{"formula": "rhombohedral FeF3", "sg": "R-3c", "xc": "r2SCAN+rVV10", "volume [Å³ per atom]": 12, "observed": "volume = 12.98 Å³/atom (diffraction)"}
{"formula": "LiTiVO₄", "sg": "P4₁", "xc": "r2SCAN+U", "volume [Å³ per atom]": 10}
{"formula": "CsMnCrF₆", "sg": "Imma", "xc": "DFT-PBE", "volume [Å³ per atom]": 17}
{"formula": "Sc2CoIr5B2", "sg": "P4/mbm", "xc": "DFT-r2SCAN", "volume [Å³ per atom]": 13}
{"formula": "KIr2P2", "sg": "I4/mmm", "xc": "DFT-r2SCAN", "volume [Å³ per atom]": 20}
{"formula": "W4MnFeB4", "sg": "P4/m", "xc": "DFT-r2SCAN", "volume [Å³ per atom]": 11}
{"formula": "LiRaSeF", "sg": "P4/nmm", "xc": "r2SCAN+rVV10", "volume [Å³ per atom]": 23}
{"formula": "BaSn(BO₃)₂", "sg": "R3̄c", "xc": "DFT-r2SCAN", "volume [Å³ per atom]": 13}